Computed values

formula & space group & method & ΔEf [eV atom⁻¹] & observed \\
\hline
CaWO₄ & P2/c & r2SCAN meta-GGA & -2.8 & CaWO4 (I41/a): formation enthalpy = -1645.2 kJ/mol (single crystal, 298 K) \\
Ni₆WO₉ & R-3 & r2SCAN+U & -1.4 & - \\
Ti₄Co₇Si₄ & Fd-3m & r2SCAN meta-GGA & -0.7 & - \\
Ba₂LaW₂N₆ & I4/mmm & r2SCAN meta-GGA & -1.1 & - \\
NaGdCoWO₆ & P2₁ & HSE06 hybrid DFT & -2.4 & - \\
LaCuOTe & P4/nmm & r2SCAN meta-GGA & -2.1 & - \\
BaC2O2N2 & R-3c & r2SCAN meta-GGA & -1.4 & - \\
Sr₂₃ThHfTe₇O₄₈ & P-1 & r2SCANh & -2.6 & - \\
CsLiMg3(BF4)8 & P-1 & r2SCAN meta-GGA & -3.3 & - \\
MgTaCN & P4/mmm & r2SCAN meta-GGA & -0.8 & - \\
Na₂PdPtIn & P3m1 & r2SCAN+rVV10 & -0.3 & - \\
LaGeSe₄ & P2₁/m & r2SCAN+D4 & -1.0 & - \\
stibiocolumbite (NbSbO₄) & - & r2SCAN meta-GGA & -2.3 & - \\
Li₄CdIn₄Se₅S₄ & P-1 & r2SCAN+rVV10 & -1.0 & - \\
ZnHfO3 & R-3 & HSE06+D3 & -2.7 & - \\
MgHfI₃Cl₃ & R3 & r2SCAN+rVV10 & -1.6 & - \\
Ta₄SeS & P4/nmm & r2SCAN+D4 & -0.6 & - \\
CaMg₇O₈ & Fmmm & HSE06 hybrid DFT & -2.8 & - \\
Ti₂Ag₃C & P-3m1 & r2SCAN meta-GGA & -0.4 & - \\
SrNd3Os4Si12 & Imm2 & r2SCAN meta-GGA & -0.6 & - \\
SrGaAlSiO₆ & P2₁/c & r2SCAN meta-GGA & -2.9 & - \\
Mg₂C & Fm-3m & r2SCAN meta-GGA & 0.2 & - \\
LiCuAl₂S₄ & Pmn2₁ & r2SCAN meta-GGA & -1.2 & - \\
Sr₁₀As₂Se₇ & Pnnm & r2SCAN meta-GGA & -2.1 & - \\
Pd₂Pt₄Au₃ & C2/m & r2SCAN meta-GGA & 0.0 & - \\
Ca₄InBi & Pmc2₁ & r2SCAN+rVV10 & -0.7 & - \\
RuNb₈O₉ & Pmmm & r2SCAN meta-GGA & -2.1 & - \\
Sr₄CuO₂(O₂)₃ & Cc & r2SCAN+U+rVV10 & -2.1 & - \\
monazite LaPO₄ & - & r2SCAN meta-GGA & -3.3 & formation enthalpy = -1994 kJ/mol (powder, 298 K, oxide melt solution calorimetry) \\
PbVO3 & P4mm & r2SCAN+rVV10 & -2.2 & - \\
Cs₆Li₅AlAs₂Te₂Se₂ & Pma2 & r2SCAN+rVV10 & -1.1 & - \\
B19 TiAu martensite & - & r2SCAN meta-GGA & -0.5 & - \\